Computed values

## monoclinic ordered InSe$_{0.75}$S$_{0.25}$ in Pm, #6
HSE12 results
computed band gap: 1.63 eV

## scheelite-type CaMoO4 in I41/a, (101) surface, 9.5 Å film
DFT-HSE06 results
computed band gap: 5.38 eV
experiment: bulk CaMoO4 (I41/a): band gap 3.87 eV (powder, optical band gap)

## trigonal Al$_{2}$BP$_{2}$As in P3m1, #156, (11-20) surface plane, slab thickness = 9.2 Å
TPSS results
computed band gap: 0.62 eV

## orthorhombic Cs$_{2}$RbMg$_{12}$As$_{9}$ in Cmmm, #65
DD-RSH-CAM results
computed band gap: 2.04 eV

## tetragonal ordered Cd$_{0.2}$Zn$_{0.8}$Te in I-4, #82
HISS+SOC results
computed band gap: 2.03 eV

## MgSc3Ir2 in P4/mmm, (110) surface, 6.6 Å film
HSEsol+SOC results
computed band gap: 0.00 eV

## tetragonal ScVAu$_{4}$ in P4/mmm, #123, (101) surface plane, slab thickness = 12.8 Å
PBEsol+DMFT results
computed band gap: 0.00 eV

## monoclinic NbVO$_{5}$ in P2$_{1}$/m, #11, (010) surface plane, slab thickness = 5.5 Å
DFT-PBEsol results
computed band gap: 2.16 eV

## monoclinic Pt$_{2}$NiCu$_{3}$ in C2/m, #12, (100) surface plane, slab thickness = 3.9 Å
HSE12s results
computed band gap: 0.00 eV

## L12 PdCu$_{3}$
DFT-HSE06 results
computed band gap: 0.00 eV
experiment: PdCu3 (Fm-3m): band gap 0 eV (a metal, no gap)

## rhombohedral magnesium telluride in R-3m, #166
rVV10 results
computed band gap: 1.79 eV
experiment: MgTe (phase not stated): band gap 3.49 eV

## Rb3RhH6 in Fm-3m, (110) surface, 6.1 Å film
DFT-HSE06 results
computed band gap: 2.97 eV

## tetragonal Mg$_{6}$RhAg in I4/mmm, #139, (100) surface plane, slab thickness = 11.4 Å
DFT-HSE06 results
computed band gap: 0.00 eV

## monoclinic CrMo$_{2}$C$_{2}$ in C2/m, #12
DFT-r2SCAN results
computed band gap: 0.00 eV

## SrCuO$_{2}$, (100)-cut slab, thickness ~9 Å, Zn replacing the outermost Cu atoms
DFT-r2SCAN results
computed band gap: 0.00 eV

## La5NiTe2 in Pbam, (010) surface, 6.3 Å film
DFT-PBEsol results
computed band gap: 0.00 eV

## orthorhombic Ta$_{3}$Mo in Pmma, #51, (100) surface plane, slab thickness = 11.5 Å
r²SCAN+SOC results
computed band gap: 0.00 eV

## ordered Mg$_{0.8}$Zn$_{0.2}$Ag, (110)-cut slab, thickness ~9 Å, Al replacing the outermost Mg atoms
DFT-HSE06 results
computed band gap: 0.00 eV

## HfAu$_{4}$Ga, (100)-cut slab, ~7 Å slab cut parallel to {110} of the tetragonal parent structure, with Ni occupying the outermost Au sites
DFT-r2SCAN results
computed band gap: 0.00 eV

## orthorhombic Cu$_{2}$Bi$_{2}$HfO$_{4}$SeS in Cmcm, #63
AM05 results
computed band gap: 0.43 eV

## orthorhombic AgGa$_{2}$AsSeS in C222$_{1}$, #20
DFT-PBEsol results
computed band gap: 0.00 eV

## Y3Ru2Zn in P4/mmm, (110) surface, 7.2 Å film
HSEsol results
computed band gap: 0.00 eV

## Mg2Cd3S3Te2 in R3m
r²SCAN+D3(BJ) results
computed band gap: 0.65 eV

## monoclinic CaLa$_{2}$Ni$_{4}$Ga$_{2}$ in C2/m, #12, (110) surface plane, slab thickness = 7.6 Å
DFT-HSE06 results
computed band gap: 0.00 eV